With vdW-DF-cx, we obtain for MgS4Te2Zn5 (No. 146) a calculated bandgap of 1.65 eV. With PBEsol, we obtain for HfO6TaV2 (No. 146) (under 20 GPa pressure) a calculated bandgap of 0.00 eV. With AM05, we obtain for Sn2YZn2 (No. 129) a calculated bandgap of 0.00 eV. Calculations on magnesium orthostannate (Mg2SnO4) (No. 12) (uniaxial strain ∥ [100]: -0.75%) with PBEsol yield a calculated bandgap of 2.50 eV. Calculations on AlAuTe2 (No. 122) with optPBE-vdW (remark: doubtful: the gap is so narrow that the bands may be crossed or inverted) yield a calculated bandgap of 0.13 eV. With r2SCAN, we obtain for Ir3Si (No. 140) (under biaxial strain of -3% in the (110) plane) a calculated bandgap of 0.00 eV. Calculations on CdPbSnTe3 (No. 44) with HSE06 yield a calculated bandgap of 0.00 eV. With rMS-RPBEl, we obtain for Ba4LiMg3 (No. 123) a calculated bandgap of 0.00 eV. With HSEsol, we obtain for In2RuYb (No. 63) a calculated bandgap of 0.00 eV. Calculations on Mg3Pb4S7 (No. 166) (under 6 GPa pressure) with PBEsol yield a calculated bandgap of 0.00 eV. With HSE06+D3, we obtain for AlGa7S3Se5 (No. 156) (under 1 GPa pressure) a calculated bandgap of 1.91 eV. With evGW0@r2SCAN, we obtain for Xe (Im-3m) a calculated bandgap of 10.16 eV. Experiment gives Xe (solid) a band gap of 9.28 eV (Wannier exciton series limit, exciton absorption spectra). Calculations on UFe2Si2 (I4/mmm) with r2SCAN yield a calculated bandgap of 0.00 eV. Experiment gives it a band gap of 0 eV (ThCr2Si2 type, a metal, no gap). With MS2, we obtain for CGeSi (No. 164) a calculated bandgap of 0.00 eV. With PBEsol, we obtain for AlSTe (No. 14) (lattice parameters set to InTeS values) a calculated bandgap of 0.00 eV. With PBEsol, we obtain for CoO2Zn (No. 47) a calculated bandgap of 0.00 eV. Calculations on HfO5W (No. 8) (lattice parameters set to TiWO5 values) with PBEsol yield a calculated bandgap of 0.69 eV. With HISS+SOC, we obtain for La4PtS2Se (No. 74) (Imma ordering, 46% unlike pairs) a calculated bandgap of 0.00 eV. Calculations on Cd2S3Te2Zn3 (No. 160) with B3LYP yield a calculated bandgap of 1.54 eV. With r2SCAN+D3(BJ), we obtain for As2O2S (No. 1) (P1 ordering, 67% unlike pairs) a calculated bandgap of 3.06 eV. With PBEsol+DMFT, we obtain for Ga2InP4Ti (No. 111) a calculated bandgap of 0.00 eV. Calculations on Ba2SnSeS6 (Pmn21) with HSE06 yield a calculated bandgap of 1.59 eV. With vdW-DF-C09, we obtain for BiSbW (No. 139) (uniaxial strain ∥ [001]: -0.8%) a calculated bandgap of 0.00 eV. Calculations on ordered Sn0.5Si0.5O2 (No. 149) (ε_biax = +3% in the (0001) plane, all other strains zero) with HSE06 yield a calculated bandgap of 3.79 eV. With HISS, we obtain for La4Sn3 (R-3) a calculated bandgap of 0.00 eV. Calculations on LuTiZr6 (P-6m2) with PBEsol+DMFT yield a calculated bandgap of 0.00 eV. With LDA, we obtain for Ga2Ge2Se5 (No. 164) a calculated bandgap of 0.00 eV. With r2SCAN, we obtain for A15 Ti3Ir (Pm-3n) (+2.25% uniaxial strain along [110]) a calculated bandgap of 0.00 eV. In experiments on unstrained Ti3Ir (Pm-3n), the band gap is 0 eV (a metal, no gap). Calculations on In2NTi6 (No. 164) (under 3 GPa pressure) with SOGGA yield a calculated bandgap of 0.00 eV. With PBEsol, we obtain for C2Sc (No. 12) a calculated bandgap of 0.00 eV. With DSH, we obtain for Ac2H4S (No. 166) a calculated bandgap of 3.96 eV. Calculations on OsCuO3 (R-3) with rVV10+U (remark: doubtful: a missing or small moment may come from starting with too little spin, or none) yield a calculated bandgap of 0.00 eV.